* zirconium tin carbide MAX phase in P6_3/mmc: GGA-PBEsol volume 18 Å³ per atom
* beryllium oxide in P4_2/mnm, under 10 GPa: GGA-PBEsol volume 7 Å³ per atom [experiment: BeO (P42/mnm) at ambient pressure: volume 6.97 Å³/atom (diffraction)]
* ordered Mg0.5Zn0.5Te in Pmc2_1: OFR2 volume 30 Å³ per atom
* SbInO3 in R3c: GGA-PBEsol volume 15 Å³ per atom
* MgHg2Zn2S5 in Imm2: HSE volume 23 Å³ per atom
* Ni3Ga2Al in P4/mmm: r²SCAN volume 12 Å³ per atom
* MoTe2 in P-6m2, +3% biaxial strain in the (0001) plane: rev-vdW-DF2 volume 30 Å³ per atom [experiment: unstrained MoTe2 (P63/mmc): volume 24.96 Å³/atom (diffraction)]
* TiIrRhIn in I-4m2, biaxial ε∥ = +1%, (001) plane: HSE volume 16 Å³ per atom
* CaMgAg2Zn in F222: r²SCAN volume 22 Å³ per atom
* B11 TiAu: N12 volume 17 Å³ per atom [experiment: TiAu (Pm-3m): volume 17.23 Å³/atom (diffraction)]
* magnesium oxide in Fm-3m, biaxial ε∥ = +1.2%, (110) plane: r²SCAN volume 9 Å³ per atom [experiment: unstrained MgO (Fm-3m): volume 9.34 Å³/atom (diffraction)]
* MgBeZnTe3 in Imm2: GGA-PBEsol volume 28 Å³ per atom
* KTaAs2 in I-42d: vdW-DF2 volume 36 Å³ per atom
* CaN2Cl2 in C2/m: rVV10 volume 25 Å³ per atom
* Li3SO4F in P-43m: SevenNet-l3i5 (machine-learned potential) volume 10 Å³ per atom
* Hf2PtSi2 in Immm: r²SCAN volume 16 Å³ per atom
* HfSnO4 in C2/c, biaxial ε∥ = +0.75%, (100) plane: GGA-PBEsol volume 11 Å³ per atom
* B2 PdAl: r²SCAN volume 14 Å³ per atom
* BaOs2O6 in P-31m: BEEF-vdW volume 16 Å³ per atom
* ordered Mg0.5Hg0.5S in P3m1, ε_[1-100] = +0.75%, uniaxial: r²SCAN volume 24 Å³ per atom
* ordered ZnS0.5Te0.5 in P3m1: GGA-PBEsol volume 23 Å³ per atom
* Ti2AlC in R-3m: AM05 volume 14 Å³ per atom
* ordered Ge0.2Si0.8C in Imm2: HSE volume 11 Å³ per atom
* Pb5Si3 in Amm2: r2SCAN+SOC volume 32 Å³ per atom